Calculated properties

formula	symmetry	system	theory	remark	result	experimental value
Zr4AgCu	P4/mmm	-	HSE06	-	theoretical band gap 0.00 eV	-
Ni2SiO4	Fd-3m	(110) in-plane biaxial strain of -0.8%	Hartree-Fock	-	largest spin moment on one atom 1.901 μB; energy relative to the unstrained cell 1.699 meV/atom; mean in-plane stress, positive in tension -3.580 GPa	unstrained Ni2SiO4 (Pnma): ordered moment 2.03 μB (for Ni, 2 K, neutron powder diffraction)
SrCaLi2HfSe5	Cm	-	r²SCAN	-	volume 23.6 Å³/atom	-
FeNiPt8	P2/m	-	PET-OMat-S (machine-learned potential)	-	volume 14.9 Å³/atom	-
CaCuAs	P6_3/mmc	-	PBEsol	-	volume 19.4 Å³/atom	-
CdIn2SiAs4	I-42m	-	LDA	doubtful: it includes the strain energy of another functional's geometry	formation energy -0.14 eV/atom	-
AlInSbBi	Pmm2	(010) in-plane biaxial strain of -0.8%	r²SCAN	-	longest distance from Al to its first shell of neighbours 2.757 Å; strain normal to the (010) plane 0.469 %	-
cubic BaFeO3	Pm-3m	+2.4% biaxial strain in the (111) plane, other dimensions held	HSE06	-	density of states within about 0.2 eV of the Fermi level 0.099 states/eV per atom; spin polarisation near the Fermi level 99.85 %; largest spin moment on one atom 3.791 μB; energy relative to the unstrained cell 15.92 meV/atom; mean in-plane stress, positive in tension 8.179 GPa	-
MgZnCd2Se4	Cm	-	r²SCAN	-	density 4.928 g/cm³; mean distance to the nearest neighbour 2.534 Å; lattice constant a 14.00 Å; lattice constant b 4.209 Å; lattice constant c 7.322 Å; β of the conventional cell 99.87 °	-
Mg2Hg2S3Te	Cmmm	-	PBEsol	-	density 6.618 g/cm³; mean distance to the nearest neighbour 2.703 Å; lattice constant a 7.780 Å; lattice constant b 11.27 Å; lattice constant c 3.855 Å; mean distance from the Hg site to its 6 nearest neighbours 2.767 Å	-
SrYRu2Ge2	P4mm	-	r²SCAN	-	resistivity times mean free path, ρλ (along c) 26.49 10⁻¹⁶ Ω m²	-
cinnabar-type CdTe	P3_121	+1% strain along [1-100], no Poisson relaxation	r²SCAN	-	lowest optical phonon at the zone centre (negative if imaginary) 19.15 cm⁻¹	-